Simulation summary

With PET-OMAD-S (machine-learned potential), we obtain for HfSiS in P4/nmm a shear modulus (VRH average) of 86.90 GPa, a Young's modulus E in the Hill approximation of 215.0 GPa, a C11 of 243.3 GPa, a C12 of 96.67 GPa, a C13 of 78.63 GPa and a C33 of 234.4 GPa.
Calculations on 3C-SiC in F-43m (-2.4% uniaxial strain along [110]) with PBE+D3(BJ) yield an E_strain of 9.181 meV per atom and a σ (uniaxial, tension positive) of -11.90 GPa.
Calculations on half-Heusler TiPdGe (under 20 GPa pressure) with DFT-PBEsol (remark: without LO-TO splitting) yield a highest Γ-point phonon frequency of 304 cm^-1.
Calculations on hexagonal trilithium phosphide (under biaxial strain of +1.5% in the (11-20) plane) with PET-OMat-S (machine-learned potential) yield a cell volume per atom of 15.0 Å3/atom. Measurements on unstrained Li3P (P63/mmc) find a volume of 14.63 Å³/atom (167 K, diffraction).
Calculations on ScAu2 in I4/mmm with DFT-PBEsol yield a ρab (phonon-limited, 300 K) of 9.051 uOhm cm, a phonon-limited resistivity along the c axis at 300 K of 10.88 uOhm cm, an electron-phonon coupling parameter of 0.160 and an electron mean free path at 300 K of 17.36 nm.
Calculations on intermetallic SrCaGa8 in Cmmm with PET-OMAD-S (machine-learned potential) yield an enthalpy of formation of -0.41 eV/atom.
With DFT-r2SCAN, we obtain for NaN3 in R-3m (+1.6% biaxial strain in the (0001) plane) a cell volume per atom of 14.5 Å3/atom.
Calculations on sodium lithium rhodium oxide (Na2LiRh3O6) in C2/m with DFT (LDA) yield a cell volume per atom of 10.0 Å3/atom.